First-principles data

Compound & Symmetry & System & Functional & Remark & Result & experiment \\
\hline
WRh & Pmma & - & DFT (r2SCAN) & - & density 16.29 g/cm³; mean distance to the nearest neighbour 2.706 Å; lattice constant a 4.423 Å; lattice constant b 2.743 Å; lattice constant c 4.820 Å; mean distance from the Rh site to its 12 nearest neighbours 2.746 Å & - \\
ZrNbRu & I4mm & - & DFT (r2SCAN) & - & density 8.899 g/cm³; mean distance to the nearest neighbour 2.774 Å; lattice constant a 3.219 Å; lattice constant c 10.27 Å; mean distance from the Zr site to its 14 nearest neighbours 3.056 Å & - \\
YGaAl$_2$N$_4$ & Pmm2 & - & DFT (r2SCAN) & - & density 4.529 g/cm³; mean distance to the nearest neighbour 1.960 Å; lattice constant a 3.266 Å; lattice constant b 6.660 Å; lattice constant c 4.528 Å; mean distance from the Y site to its 4 nearest neighbours 2.218 Å & - \\
PtSn & Pnma & - & DFT (r2SCAN) & - & density 13.28 g/cm³; mean distance to the nearest neighbour 2.668 Å; lattice constant a 6.112 Å; lattice constant b 3.988 Å; lattice constant c 6.438 Å; mean distance from Pt to its 10 nearest neighbours 2.915 Å & PtSn (niggliite, nickeline group, P63/mmc): density = 13.18 g/cm³ \\
Li$_2$InAlSe$_2$S$_2$ & C2 & - & hybrid DFT (HSE06) & - & density 3.462 g/cm³; mean distance to the nearest neighbour 2.367 Å; lattice constant a 12.97 Å; lattice constant b 5.556 Å; lattice constant c 5.540 Å; β of the conventional cell 114.8 ° & - \\
LaLuSi$_2$O$_7$ & C2 & - & DFT (r2SCAN) & - & density 5.419 g/cm³; mean distance to the nearest neighbour 1.745 Å; lattice constant a 7.048 Å; lattice constant b 9.041 Å; lattice constant c 4.718 Å; β of the conventional cell 100.7 ° & - \\
ZrLiSi & P-6m2 & - & DFT (r2SCAN) & - & density 4.337 g/cm³; mean distance to the nearest neighbour 2.570 Å; lattice constant a 4.171 Å; lattice constant c 3.209 Å; mean distance from the Li site to its 3 nearest neighbours 2.408 Å & - \\
alpha-NO$_2$ & - & - & r²SCAN+D3(BJ) & - & density 2.011 g/cm³ & density = 1.979 g/cm³ (solid, 78 K) \\
WCdInF$_6$ & P312 & - & DFT (r2SCAN) & doubtful: two programs disagree under PBEsol & density 4.734 g/cm³; lattice constant a 6.868 Å; lattice constant c 4.508 Å; mean distance from the W site to its 6 nearest neighbours 1.901 Å & - \\
Si$_3$Ge$_3$N$_8$ & R-3m & - & DFT (r2SCAN) & - & density 5.419 g/cm³; mean distance to the nearest neighbour 1.834 Å; lattice constant a 5.642 Å; lattice constant c 13.81 Å; mean distance from the Si site to its first shell of neighbours 1.845 Å & - \\
NiPt$_5$Co$_2$ & I4/mmm & - & DFT (r2SCAN) & - & density 17.12 g/cm³; mean distance to the nearest neighbour 2.696 Å; lattice constant a 5.438 Å; lattice constant c 7.557 Å; mean distance from Ni to its 12 nearest neighbours 2.703 Å; mean distance from Pt to its 12 nearest neighbours 2.703 Å & - \\
AgInSe$_2$O$_8$ & C2/m & - & hybrid DFT (HSE06) & - & density 4.513 g/cm³; mean distance to the nearest neighbour 1.732 Å; lattice constant a 8.635 Å; lattice constant b 5.609 Å; lattice constant c 7.735 Å; β of the conventional cell 87.37 ° & - \\
ZnSbP & P3m1 & - & rVV10 & - & density 5.626 g/cm³; mean distance to the nearest neighbour 2.657 Å; lattice constant a 3.839 Å; lattice constant c 5.044 Å; mean distance from the Zn site to its 12 nearest neighbours 3.297 Å & - \\
TiNbCu$_6$ & P4/mmm & - & DFT (r2SCAN) & - & density 8.425 g/cm³; mean distance to the nearest neighbour 2.547 Å; lattice constant a 4.170 Å; lattice constant c 5.917 Å; mean distance from the Cu site to its 12 nearest neighbours 2.684 Å & - \\
Li$_3$WO$_3$F$_3$ & R3 & - & DFT-PBEsol & - & density 4.997 g/cm³; mean distance to the nearest neighbour 1.913 Å; lattice constant a 5.064 Å; lattice constant c 13.90 Å; mean distance from the Li site to its 6 nearest neighbours 2.087 Å & - \\
Mg$_2$Se$_3$S & Pm & - & DFT (r2SCAN) & - & density 3.702 g/cm³; mean distance to the nearest neighbour 2.419 Å; lattice constant a 5.398 Å; lattice constant b 4.121 Å; lattice constant c 6.784 Å; β of the conventional cell 109.3 ° & - \\
Co$_2$Zn$_2$Si & P-3m1 & - & DFT (r2SCAN) & - & density 7.242 g/cm³; mean distance to the nearest neighbour 2.362 Å; lattice constant a 3.840 Å; lattice constant c 4.967 Å; mean distance from the Zn site to its 11 nearest neighbours 2.632 Å & - \\
LaSH & P6$_3$/mmc & - & DFT-PBEsol & - & density 5.495 g/cm³; mean distance to the nearest neighbour 2.535 Å; lattice constant a 4.010 Å; lattice constant c 7.463 Å; mean distance from the La site to its 3 nearest neighbours 2.315 Å & - \\
CdCrF$_6$ & R-3 & - & DFT (r2SCAN) & - & density 4.341 g/cm³; mean distance to the nearest neighbour 1.876 Å; lattice constant a 5.118 Å; lattice constant c 14.08 Å; mean distance from the Cd site to its 6 nearest neighbours 2.229 Å & a = 5.14, c = 14.075 Å (diffraction) \\
Ba$_2$AgAs & R-3m & - & DFT (r2SCAN) & - & density 4.744 g/cm³; mean distance to the nearest neighbour 3.346 Å; lattice constant a 4.818 Å; lattice constant c 23.90 Å; mean distance from the As site to its 6 nearest neighbours 3.264 Å & - \\
Y$_3$Zr & Pmm2 & - & DFT (r2SCAN) & - & density 4.920 g/cm³; mean distance to the nearest neighbour 3.404 Å; lattice constant a 3.541 Å; lattice constant b 5.493 Å; lattice constant c 6.211 Å; mean distance from the Y site to its 12 nearest neighbours 3.503 Å & - \\
Rb$_2$Cs$_2$OBr$_2$ & I4/mmm & - & hybrid DFT (HSE06) & - & density 3.484 g/cm³; mean distance to the nearest neighbour 2.971 Å; lattice constant a 5.796 Å; mean distance from the Cs site to its 2 nearest neighbours 2.898 Å & - \\
SrAlSi$_2$ & P-3m1 & - & DFT (r2SCAN) & - & density 3.099 g/cm³; mean distance to the nearest neighbour 2.656 Å; lattice constant a 4.117 Å; lattice constant c 12.47 Å; mean distance from the Sr site to its 12 nearest neighbours 3.437 Å & - \\
ordered Ba0.5Ca0.5O & P63/mmc & - & DFT (r2SCAN) & - & density 5.136 g/cm³; mean distance to the nearest neighbour 2.518 Å; lattice constant a 3.586 Å; lattice constant c 12.16 Å; mean distance from the O site to its 6 nearest neighbours 2.573 Å & - \\
CuBC$_4$N$_4$ & P-43m & -1.5% [001] uniaxial strain & DFT (r2SCAN) & - & density 1.899 g/cm³; mean distance to the nearest neighbour 1.273 Å; shortest distance from B to its first shell of neighbours 1.583 Å; longest distance from B to its first shell of neighbours 1.583 Å; mean transverse strain 0.698 % & unstrained CuBC4N4 (P-43m): density = 1.94 g/cm³ (experimental density, not X-ray) \\
Sc$_4$Fe$_3$RuIn$_4$ & Imm2 & - & DFT-PBEsol & - & density 7.263 g/cm³; mean distance to the nearest neighbour 2.716 Å; lattice constant a 4.668 Å; lattice constant b 9.338 Å; lattice constant c 9.523 Å; mean distance from Ru to its 14 nearest neighbours 2.991 Å & - \\
RbAgS & P4/nmm & - & DFT (r2SCAN) & - & density 4.871 g/cm³; mean distance to the nearest neighbour 2.924 Å; lattice constant a 4.452 Å; lattice constant c 7.754 Å; mean distance from the Rb site to its 13 nearest neighbours 3.589 Å & - \\
W5Cr & P4/mmm & - & DFT (r2SCAN) & - & density 17.67 g/cm³; mean distance to the nearest neighbour 2.692 Å; lattice constant a 3.121 Å; lattice constant c 9.366 Å; mean distance from the W site to its first shell of neighbours 2.804 Å & - \\
CaAg2SnTe4 & I-42m & - & DFT (r2SCAN) & - & density 5.106 g/cm³; mean distance to the nearest neighbour 2.824 Å; lattice constant a 6.822 Å; lattice constant c 12.37 Å; mean distance from the Ca site to its 4 nearest neighbours 3.096 Å & - \\
Ti$_4$Ir$_3$RhSb$_4$ & P-43m & - & DFT (r2SCAN) & - & density 9.780 g/cm³; mean distance to the nearest neighbour 2.645 Å; lattice constant a 6.132 Å; mean distance from Rh to its 8 nearest neighbours 2.650 Å; mean distance from Ir to its 8 nearest neighbours 2.657 Å & - \\
ScTiCo$_4$ & F-43m & - & DFT (r2SCAN) & - & density 7.331 g/cm³; mean distance to the nearest neighbour 2.495 Å; lattice constant a 6.677 Å; mean distance from the Co site to its 6 nearest neighbours 2.361 Å & - \\
Zn$_4$S$_3$O & P6$_3$mc & - & DFT (r2SCAN) & - & density 4.469 g/cm³; mean distance to the nearest neighbour 2.119 Å; lattice constant a 7.320 Å; lattice constant c 5.985 Å; mean distance from O to its 4 nearest neighbours 2.011 Å; mean distance from S to its 4 nearest neighbours 2.328 Å & - \\